Relaxed structures from a DFT study of ZnTe (F-43m) with Na on 1.56% of the Zn sites (2.8×10²⁰ cm⁻³); periodic array of neutral dopants, at the undoped r2SCAN+rVV10 lattice

They can include metastable forms, forms that only their symmetry keeps from distorting, and reference structures, such as a clean host or a free molecule. Many lattices were held, and may come from another functional.

A doped cell (1 Na, 64 Te and 63 Zn atoms), relaxed in r2SCAN on the undoped crystal's lattice:
128
Lattice="0 12.1628 12.1628 12.1628 0 12.1628 12.1628 12.1628 0" pbc="T T T"
Na 0 0 0
Zn 3.064 3.064 0.021
Zn 9.098 9.098 0.021
Te 4.587 4.587 1.525
Te 7.576 7.576 1.525
Te 1.639 1.639 1.639
Te 10.524 10.524 1.639
Zn 6.081 3.041 3.041
Zn 3.041 6.081 3.041
Zn 9.122 6.082 3.041
Zn 6.082 9.122 3.041
Zn 3.064 0.021 3.064
Zn 0.021 3.064 3.064
Zn 12.142 9.098 3.064
Zn 9.098 12.142 3.064
Te 4.587 1.525 4.587
Te 1.525 4.587 4.587
Te 7.602 4.561 4.561
Te 4.561 7.602 4.561
Te 10.638 7.576 4.587
Te 7.576 10.638 4.587
Te 13.686 10.64 4.556
Te 10.64 13.686 4.556
Zn 3.041 3.041 6.081
Zn 9.122 3.041 6.082
Zn 6.081 6.081 6.081
Zn 3.041 9.122 6.082
Zn 9.122 9.122 6.081
Zn 15.2 9.125 6.078
Zn 12.163 12.163 6.071
Zn 9.125 15.2 6.078
Te 7.576 1.525 7.576
Te 4.561 4.561 7.602
Te 10.638 4.587 7.576
Te 1.525 7.576 7.576
Te 7.602 7.602 7.602
Te 13.687 7.603 7.603
Te 4.587 10.638 7.576
Te 10.643 10.643 7.601
Te 16.723 10.639 7.603
Te 7.603 13.687 7.603
Te 13.682 13.682 7.601
Te 10.639 16.723 7.603
Zn 9.098 0.021 9.098
Zn 6.082 3.041 9.122
Zn 12.142 3.064 9.098
Zn 3.041 6.082 9.122
Zn 9.122 6.081 9.122
Zn 15.2 6.078 9.125
Zn 0.021 9.098 9.098
Zn 6.081 9.122 9.122
Zn 12.162 9.121 9.121
Zn 18.247 9.125 9.125
Zn 3.064 12.142 9.098
Zn 9.121 12.162 9.121
Zn 15.205 12.163 9.121
Zn 6.078 15.2 9.125
Zn 12.163 15.205 9.121
Zn 9.125 18.247 9.125
Te 10.524 1.639 10.524
Te 1.639 10.524 10.524
Te 7.576 4.587 10.638
Te 13.686 4.556 10.64
Te 4.587 7.576 10.638
Te 10.643 7.601 10.643
Te 16.723 7.603 10.639
Te 7.601 10.643 10.643
Te 13.683 10.642 10.642
Te 19.769 10.64 10.64
Te 4.556 13.686 10.64
Te 10.642 13.683 10.642
Te 16.724 13.682 10.643
Te 7.603 16.723 10.639
Te 13.682 16.724 10.643
Te 10.64 19.769 10.64
Zn 9.098 3.064 12.142
Zn 3.064 9.098 12.142
Zn 12.163 6.071 12.163
Zn 9.121 9.121 12.162
Zn 15.205 9.121 12.163
Zn 6.071 12.163 12.163
Zn 12.163 12.163 12.163
Zn 18.255 12.163 12.163
Zn 9.121 15.205 12.163
Zn 15.205 15.205 12.162
Zn 18.244 18.244 12.171
Zn 12.163 18.255 12.163
Te 10.64 4.556 13.686
Te 7.603 7.603 13.687
Te 13.682 7.601 13.682
Te 4.556 10.64 13.686
Te 10.642 10.642 13.683
Te 16.724 10.643 13.682
Te 7.601 13.682 13.682
Te 13.683 13.683 13.683
Te 19.769 13.686 13.686
Te 10.643 16.724 13.682
Te 16.723 16.723 13.687
Te 13.686 19.769 13.686
Zn 9.125 6.078 15.2
Zn 6.078 9.125 15.2
Zn 12.163 9.121 15.205
Zn 9.121 12.163 15.205
Zn 15.205 12.162 15.205
Zn 12.162 15.205 15.205
Zn 18.247 15.2 15.2
Zn 15.2 18.247 15.2
Te 10.639 7.603 16.723
Te 7.603 10.639 16.723
Te 13.682 10.643 16.724
Te 10.643 13.682 16.724
Te 16.723 13.687 16.723
Te 13.687 16.723 16.723
Te 19.764 16.724 16.724
Te 16.724 19.764 16.724
Zn 9.125 9.125 18.247
Zn 18.244 12.171 18.244
Zn 15.2 15.2 18.247
Zn 12.171 18.244 18.244
Zn 18.244 18.244 18.244
Zn 24.317 18.244 18.244
Zn 18.244 24.317 18.244
Zn 12.163 12.163 18.255
Te 10.64 10.64 19.769
Te 13.686 13.686 19.769
Te 16.724 16.724 19.764
Te 19.764 19.764 19.764
Zn 18.244 18.244 24.317
